First-principles data

Crystal; Symmetry; System; experimental value; Functional; Remark; Result
C; Fd-3m; (110) surface, 13.8 Å film, hydrogen-capped; -; r²SCAN; -; ionisation energy 3.00 eV
marcasite-type OsP2; Pnnm; neutral Os-on-P antisite, 24-atom cell; -; r²SCAN+rVV10; doubtful: the moment doesn't fit the electron count, so bands are partly filled on this k-mesh; "net spin magnetization integrated over the cell 1.296 μ_B; largest atomic spin magnetic moment 0.634 μ_B"
Au3In; #59; (100) slab, thickness t = 7.1 Å; -; LDA; -; D(E) averaged from about 0.2 eV below to about 0.2 eV above E_F 0.482 states/eV per atom
GeO8Si2Sn; #2; -; -; WC; doubtful: it includes the strain energy of another functional's geometry; mixing enthalpy with respect to P21/c GeSiO4 and P21/c SnSiO4 18.40 meV atom⁻¹
rhombohedral lanthanum aluminate; -; -; volume = 11.05 Å³/atom (diffraction); SevenNet-0 (machine-learned potential); -; average volume per atom 11.1 Å³/atom
CoAl; P213; Si substituting for Al, 12.5% Si; -; PBEsol; -; "unit-cell parameter a 4.524 Å; mean dopant-site bond length (CN = 13) 2.576 Å; lattice volume change on a per-atom basis -1.346 %"
delafossite CuInO2; R-3m; Cl substituting for O, 1 in 14; -; SevenNet-0+D3(BJ) (machine-learned potential); -; substitution energy 1.61 eV
Cd2ClP; #156; -; -; r²SCAN; -; average volume per atom 28.1 Å³/atom
matlockite-type CaClF; -; -; -; PBE; -; B_0 46 GPa
Al4MgO8Zn; #216; -; -; rigid-ion Morse (force field); -; average volume per atom 9.4 Å³/atom
yttrium orthoaluminate; #167; -; YAlO3 (perovskite, Pnma): density = 5.35 g/cm³ (from unit-cell volume); PBE; -; "ρ 5.254 g/cm³; avg. NN distance r_NN 1.975 Å; unit-cell parameter a 5.305 Å; c 12.75 Å; mean separation ⟨d⟩ between yttrium and its 12 closest neighbors 2.652 Å"
AuPdSn8; #21; -; -; PBEsol; -; average volume per atom 24.1 Å³/atom
MoNb; #65; (100) slab, thickness t = 12.8 Å; -; PW91; doubtful: it includes the strain energy of another functional's geometry; surface formation energy 2.99 J/m2
MoS6TaW; #8; 2D slab, thickness of 2 layers; -; PBE+D3(BJ); -; "avg. NN distance r_NN 2.413 Å; vertical distance between the top and bottom atoms 9.092 Å; average layer-to-layer distance 5.926 Å"
GaP; -; (0001) film, about 13 Å thick, with In for the outermost Ga; -; PBE; -; "avg. NN distance r_NN 2.347 Å; vertical distance between the top and bottom atoms 11.32 Å; nearest-neighbour distance from a substitution site to the rest of the slab 2.603 Å"
Ag3AuMg4; #229; -; -; r²SCAN+D3(BJ); -; D(E) averaged from about 0.4 eV below to about 0.4 eV above E_F 0.264 states/eV per atom